Simulation summary

Ba3SrZr2Hf2O12 (space group I4mm) by PBEsol => volume 14.4 Å³ per atom
Pb₂ScTaS₆ (space group C2/m, no. 12) by HSEsol => calculated band gap 1.20 eV
21R-carborundum (space group R3m, no. 160) by HSE06 => calculated band gap 2.77 eV [measured: band gap = 2.86 eV (21R, 4.2 K, indirect, exciton gap (exciton binding energy not added))]
chromium oxide bromide (CrOBr), two-dimensional crystal, both in-plane lattice constants changed by +1.5% by PBEsol => hole mass (harmonic mean over directions) 0.544 m_e, largest spin moment on one atom 2.425 μB, energy relative to the unstrained cell 5.129 meV/atom, mean in-plane stress, positive in tension 2.579 N/m
Ta2W2C3N (space group Fmm2), -4.5% biaxial strain in the (001) plane by PBE => longest distance from N to its first shell of neighbours 2.208 Å, strain normal to the (001) plane 2.974 %
Cs4H4Se3SO16 (space group P1) by MACE-MPA-0 (machine-learned potential) => volume 18.7 Å³ per atom
ZrWSn₂Se₄S₄ (space group C2/m, no. 12) by r2SCAN => shortest distance from Zr to its first shell of neighbours 2.586 Å, longest distance from Zr to its first shell of neighbours 2.705 Å
AuBO₂ (space group R-3m, no. 166) by PBE+U => calculated band gap 0.00 eV
La₂RuAlO₆ (space group P4/mmm, no. 123), pressure: 16 GPa by LDA => density of states within about 0.2 eV of the Fermi level 0.263 states/eV per atom
Ni₂CuSn (space group Ama2, no. 40), +2.4% (001) biaxial strain, out-of-plane dimension fixed by PBEsol => density of states within about 0.2 eV of the Fermi level 0.619 states/eV per atom, energy relative to the unstrained cell 16.43 meV/atom, mean in-plane stress, positive in tension 8.094 GPa
B₃Sb₂As (space group Imm2, no. 44), biaxially strained by -1.5% in the (001) plane by MACE-MPA-0 (machine-learned potential) => energy relative to the unstrained cell 3.705 meV/atom, mean in-plane stress, positive in tension -2.352 GPa
ZnCd₂WN₄ (space group Pc, no. 7), biaxially strained by +1.5% in the (001) plane by SevenNet-0 (machine-learned potential) => volume 15.0 Å³ per atom
TiTaAl₆ (space group Cmmm, no. 65) by EAM (force field) => volume 16.8 Å³ per atom
Ir2GeSi (space group P21), +0.75% biaxial strain in the (001) plane by PET-MAD-S 1.6 (machine-learned potential) => energy relative to the unstrained cell 1.254 meV/atom, mean in-plane stress, positive in tension 1.828 GPa
c-boron monoarsenide, biaxially strained by -0.5% in the (001) plane by GW (G₀W₀@PBE) => calculated band gap 1.73 eV [measured: unstrained BAs (zincblende, F-43m): band gap = 1.82 eV]
cobalt metal (Co) (space group I4/mmm, no. 139) by PBEsol => net moment 1.70 μB per atom [measured: Co (phase not stated): saturation moment per atom = 1.72 μB (saturation moment)]
BaPbTi2O6 (space group Pmm2), +3% biaxial strain in the (100) plane, other dimensions held by HSE06 => calculated smallest direct gap 4.046 eV
kappa-Fe₃AlC by PBE => energy of formation -0.19 eV per atom
wurtzite-derived zinc silicon nitride, uniaxial strain ∥ [010]: +1.5% by PBE => lattice constant a 5.258 Å, lattice constant b 6.405 Å, lattice constant c 5.059 Å, density 4.737 g/cm³, mean distance to the nearest neighbour 1.834 Å, shortest distance from Si to its first shell of neighbours 1.753 Å [measured: ZnSiN2 (Pna21): a = 5.246, b = 6.28, c = 5.022 Å (powder XRD, on the paper's own axes)]
InGaAsSb (space group R3m, no. 160), biaxially strained by -4.5% in the (0001) plane by PBE => volume 28.2 Å³ per atom
VPbS2 (space group P63/mmc) by WC => density of states within about 0.2 eV of the Fermi level 0.375 states/eV per atom
antiperovskite Sc3BIn (space group Pm-3m) by PET-OMat-S (machine-learned potential) => volume 20.6 Å³ per atom [measured: volume = 18.96 Å³/atom (diffraction)]
bismuth nickel oxide (BiNiO₃) (space group R3c, no. 161), biaxially strained by +1.6% in the (0001) plane by revPBE => volume 12.1 Å³ per atom
α-trisilicon tetranitride, uniaxial strain ∥ [0001]: -1.2% by GFN1-xTB (tight binding) => energy relative to the unstrained cell 1.379 meV/atom, uniaxial stress, positive in tension -3.305 GPa
ordered Sc₀.₅Ga₀.₅N (space group P3m1, no. 156), biaxially strained by +1.5% in the (11-20) plane by LDA => calculated smallest direct gap 2.287 eV
Sr₂TiZrO₆ (space group P4/mmm, no. 123) by PBEsol => calculated smallest direct gap 2.071 eV
TiTaC₂ (space group P4/mmm, no. 123) by revPBE (remark: without LO-TO splitting) => top optical phonon 618 cm⁻¹
Sr₂TiNbO₆ (space group P4/mmm, no. 123), uniaxial strain ∥ [100]: +1.6% by PBE => calculated band gap 0.00 eV
Ga2Al4NAs5 (space group P3m1) by PBEsol => energy of formation -0.30 eV per atom
ordered MgSe₀.₄Te₀.₆ (space group I-4m2, no. 119) by PBE0 => calculated band gap 3.57 eV
SrCaTe2 (space group P4/mmm) by WC => hole mass (harmonic mean over directions) 0.323 m_e
CuCoAl₂ (space group P4/mmm, no. 123), in the unit cell of TiCoAl₂ by PBEsol => calculated band gap 0.00 eV